{"compound": "orthorhombic S3TeW2", "space_group": "Imm2, orthorhombic", "system": "+2.4% (010) biaxial strain", "method": "MACE-MPA-0+D3(BJ) (machine-learned potential)", "mean atomic volume [Å³ per atom]": 20.2}
{"compound": "Ba2TiPbO6", "space_group": "Amm2", "system": "+1.2% biaxial strain in the (100) plane", "method": "GGA-PBEsol", "mean atomic volume [Å³ per atom]": 14.6}
{"compound": "rutile GeO2", "space_group": "P42/mnm", "method": "GGA-PBEsol", "mean atomic volume [Å³ per atom]": 9.7, "experiment": "volume 9.22 Å³/atom (diffraction)"}
{"compound": "tetragonal Ga3Ta2", "space_group": "P4/m, tetragonal", "method": "PET-OMat-S (machine-learned potential)", "mean atomic volume [Å³ per atom]": 16.5}
{"compound": "PbGa2O4", "space_group": "Cc", "system": "-1.5% biaxial strain in the (001) plane", "method": "DFT-LDA", "mean atomic volume [Å³ per atom]": 14.3, "experiment": "unstrained PbGa2O4 (P1): volume 15.07 Å³/atom (diffraction)"}
{"compound": "hexagonal S2W", "space_group": "P6_3/mmc, hexagonal", "method": "PET-OMAD-S+D3(BJ) (machine-learned potential)", "mean atomic volume [Å³ per atom]": 16.5, "experiment": "volume 17.68 Å³/atom (diffraction)"}
{"compound": "trigonal Al5InN6", "space_group": "P31m, trigonal", "system": "+1.5% (0001) biaxial strain", "method": "PET-OMAD-S (machine-learned potential)", "mean atomic volume [Å³ per atom]": 11.4}
{"compound": "hexagonal MoSe2Te2W", "space_group": "P-6m2, hexagonal", "system": "-0.75% (0001) biaxial strain", "method": "PBE+D3(BJ)", "mean atomic volume [Å³ per atom]": 21.6}
{"compound": "hexagonal MgNa2Pb", "space_group": "P6_3/mmc, hexagonal", "method": "r2SCAN meta-GGA", "mean atomic volume [Å³ per atom]": 28.3, "experiment": "volume 28.75 Å³/atom (293 K, diffraction)"}
{"compound": "rocksalt InN", "method": "GGA-PBE", "mean atomic volume [Å³ per atom]": 13.0, "experiment": "InN (P63mc): volume 15.39 Å³/atom (diffraction)"}
{"compound": "delafossite CuO2Sc", "space_group": "R-3m, rhombohedral", "method": "GGA-PBEsol", "mean atomic volume [Å³ per atom]": 12.6, "experiment": "volume 12.75 Å³/atom (diffraction)"}
{"compound": "vacancy-ordered double perovskite Cs2I6Pt", "method": "r2SCAN meta-GGA", "mean atomic volume [Å³ per atom]": 43.0, "experiment": "volume 38.59 Å³/atom (diffraction)"}